{"compound": "tetragonal LaC2", "system": "-0.8% uniaxial strain along [001]", "method": "WC", "volume per atom [Å³ per atom]": 16.3, "experiment": "unstrained LaC2 (I4/mmm): volume 16.95 Å³/atom (diffraction)"}
{"compound": "KInSn", "space_group": "F-43m, no. 216", "method": "PBE", "volume per atom [Å³ per atom]": 35.4}
{"compound": "ordered CdS0.5Se0.5", "space_group": "P4/mmm, no. 123", "system": "at 8 GPa", "method": "PBE", "calculated energy band gap [eV]": 0.00}
{"compound": "Pb2MnCuO4", "space_group": "P4/mmm, no. 123", "method": "vdW-DF-C09", "remark": "doubtful: it includes the strain energy of another functional's geometry", "E_form [eV per atom]": -1.22}
{"compound": "ordered Cd0.75Zn0.25F2", "space_group": "Cmmm, no. 65", "method": "PBE", "remark": "doubtful: it includes the strain energy of another functional's geometry", "E_form [eV per atom]": -2.25}
{"compound": "ordered Ta0.5Nb0.5P", "space_group": "Pmm2, no. 25", "system": "+1% uniaxial strain along [010]", "method": "MACE-MPA-0 (machine-learned potential)", "E_strain [meV per atom]": 1.412, "uniaxial stress σ (positive in tension) [GPa]": 2.899}
{"compound": "Mn2GaAlIn2", "space_group": "P4mm, no. 99", "method": "PBEsol", "remark": "not the ground state", "volume per atom [Å³ per atom]": 16.7}
{"compound": "InGaAl3As5", "space_group": "R3m, no. 160", "system": "+1.5% biaxial strain in the (0001) plane, other dimensions held", "method": "PBEsol+D3(BJ)", "calculated Eg^dir [eV]": 0.222}
{"compound": "ordered ZnS0.5Se0.5", "space_group": "F-43m, no. 216", "method": "PBE", "relative energy vs. P-4m2 ordering [meV per atom]": 2.491}
{"compound": "HfSeTe", "system": "sheet", "method": "HSE03", "calculated energy band gap [eV]": 0.22}
{"compound": "HfVCo2Si2", "space_group": "Pmc2_1, no. 26", "method": "SevenNet-0 (machine-learned potential)", "minimum optical phonon frequency ω_min at the Γ point (imaginary modes negative) [cm-1]": 91.15}
{"compound": "HfZrGe2O8", "space_group": "Pmm2, no. 25", "system": "at 2 GPa", "method": "PBE+D3(BJ)", "longest Ge bond length in the first coordination shell [Å]": 1.930, "relative volume variation [%]": -1.332}
{"compound": "rhombohedral NiSe", "method": "rev-vdW-DF2", "density of states within about 0.2 eV of the Fermi energy [states/eV per atom]": 0.548}
{"compound": "InGaAl2N4", "space_group": "Pmm2, no. 25", "method": "PBEsol", "minimum optical phonon frequency ω_min at the Γ point (imaginary modes negative) [cm-1]": 118.8, "relative permittivity εr (electronic contribution, averaged over directions)": 5.724}
{"compound": "ZrSn4S8Se2", "space_group": "P3m1, no. 156", "method": "HSE06", "calculated Eg^dir [eV]": 1.820}
{"compound": "CoPt2PdSi4", "space_group": "Pm, no. 6", "system": "+2% biaxial strain in the (100) plane", "method": "PBE", "longest Pt bond length in the first coordination shell [Å]": 3.014, "strain component in the direction normal to (100) [%]": -1.552}